First-principles data

## MoP (I41md)
GGA-PBEsol results
density of states within about 0.2 eV of the Fermi level: 0.594 states/eV per atom
mean Fermi velocity: 4.074 10⁵ m/s
Drude plasma energy (mean over directions): 4.590 eV
Drude plasma energy (in the basal plane): 4.492 eV
Drude plasma energy (along c): 4.780 eV
resistivity times mean free path, ρλ (mean over directions): 10.48 10⁻¹⁶ Ω m²

## TaNb2V2N5 (P3m1)
HSE results
remark: doubtful: it includes the strain energy of another functional's geometry
formation energy: -1.2 eV per atom

## Zr2RuPd (Fm-3m)
GGA-PBEsol results
remark: without LO-TO splitting
highest zone-center phonon: 194 cm⁻¹

## AlB2-type MgB2
LDA results
density of states within about 0.2 eV of the Fermi level: 0.231 states/eV per atom
mean Fermi velocity: 8.414 10⁵ m/s

## Ga3Al3P2Sb4 (P3m1), -0.75% uniaxial strain parallel to [11-20]
r²SCAN results
mean transverse strain: 0.194 %

## Ge6S3Se2Te (C2/m)
SCAN results
remark: doubtful: it includes the strain energy of another functional's geometry
formation energy: -0.1 eV per atom

## L10 FePt (P4/mmm), at 6 gigapascals
r²SCAN results
remark: without LO-TO splitting
highest zone-center phonon: 255 cm⁻¹

## B12SiC (R3m)
RPA@r2SCAN results
remark: doubtful: the cell and its end members may not have kept one structure
energy of mixing from B6C and B6Si in the R-3m structure: 15.47 meV/atom

## Be2SnSiP4 (I-4), +3% biaxial strain parallel to (001), zero out-of-plane strain
r²SCAN results
static dielectric constant: 11

## LiAgS (F-43m)
HSEsol results
elastic constant C44: 23.59 GPa
Poisson's ratio (Hill average): 0.328
longitudinal speed of sound in a polycrystal: 4.380 km/s
transverse speed of sound in a polycrystal: 2.216 km/s
elastic Debye temperature: 286.4 K

## PtZn3 (P4/mmm)
PBEsol+SOC results
density of states within about 0.2 eV of the Fermi level: 0.277 states/eV per atom
mean Fermi velocity: 8.529 10⁵ m/s

## LaNi2Ge (R-3m)
rev-vdW-DF2 results
formation energy: -0.6 eV per atom

## ScAlN2 (P4/mmm)
r²SCAN results
lattice constant a: 3.049 Å
lattice constant c: 4.324 Å
density: 4.127 g/cm³
mean distance to the nearest neighbour: 2.156 Å
shortest distance from Al to its first shell of neighbours: 2.156 Å
longest distance from Al to its first shell of neighbours: 2.162 Å

## Fr2Na3Cl5 (C2/m)
r²SCAN results
volume: 31 Å³ per atom

## HfTa2NbC4 (P4/mmm)
r2SCAN+rVV10 results
density of states within about 0.2 eV of the Fermi level: 0.296 states/eV per atom

## TaNb3 (P2/m)
GGA-PBEsol results
bulk modulus: 188 GPa

## Mg2GeO4 (Cmc21)
r2SCAN+D3(BJ) results
hole mass (harmonic mean over directions): 1.765 m_e

## FrAu3S2 (P-3m1)
r²SCAN results
calculated band gap: 2.4 eV

## TiAlN2 (P4/mmm)
LDA results
bulk modulus: 289 GPa

## Ta3Nb2Rh (P4/mmm)
SevenNet-l3i5 (machine-learned potential) results
elastic constant C44: 38.82 GPa
Poisson's ratio (Hill average): 0.414
longitudinal speed of sound in a polycrystal: 4.467 km/s
transverse speed of sound in a polycrystal: 1.711 km/s
elastic Debye temperature: 222.1 K

## Na2Li2CaP2 (R-3m), -2.4% uniaxial strain parallel to [1-100]
LDA results
energy relative to the unstrained cell: 3.117 meV/atom
uniaxial stress, positive in tension: -2.279 GPa

## Ti5NbC3 (P31m)
HSE results
volume: 13 Å³ per atom

## Co4Rh (I4/m), (001) in-plane biaxial strain of -1%
GGA-PBEsol results
density of states within about 0.2 eV of the Fermi level: 1.298 states/eV per atom
spin polarisation near the Fermi level: -48.24 %
largest spin moment on one atom: 1.746 μB

## BaSr2Ti3O9 (P4/mmm), same cell size and shape as BaSr2Hf3O9
PBE0-1/3 results
calculated smallest direct gap: 4.614 eV

## CdTlAs3O6 (R3)
HSE results
lattice constant a: 9.945 Å
lattice constant c: 7.781 Å
density: 4.766 g/cm³
mean distance to the nearest neighbour: 1.854 Å

## BaHfAs2O8 (P-3)
MS0 results
volume: 16 Å³ per atom

## Y5SbAs4 (Immm)
MS-PBEl results
volume: 26 Å³ per atom

## Rb2GeF4Br2 (I4/mmm), +2.25% biaxial strain in the (100) plane
r²SCAN results
energy relative to the unstrained cell: 2.519 meV/atom
mean in-plane stress, positive in tension: 0.682 GPa

## Ti6Sn2O (P-3m1)
MACE-MPA-0 (machine-learned potential) results
elastic constant C44: 56.88 GPa
Poisson's ratio (Hill average): 0.329
longitudinal speed of sound in a polycrystal: 5.794 km/s
transverse speed of sound in a polycrystal: 2.924 km/s
elastic Debye temperature: 385.8 K

## La2Co4Ge3As (Amm2)
MACE-MPA-0 (machine-learned potential) results
shear modulus (Hill average): 59.84 GPa
Young's modulus (Hill average): 151.5 GPa
Poisson's ratio (Hill average): 0.266
longitudinal speed of sound in a polycrystal: 4.891 km/s
transverse speed of sound in a polycrystal: 2.763 km/s
elastic Debye temperature: 355.3 K

## zinc-blende SiGe
Tersoff (force field) results
remark: without LO-TO splitting
highest zone-center phonon: 447 cm⁻¹
lab value: Si0.5Ge0.5 (diamond-type random alloy, Fd-3m): highest zone-centre phonon 490 cm⁻¹ (film, 300 K, Raman scattering)

## Hf4ZnSnN2 (P-6m2)
HSE results
density of states within about 0.2 eV of the Fermi level: 0.270 states/eV per atom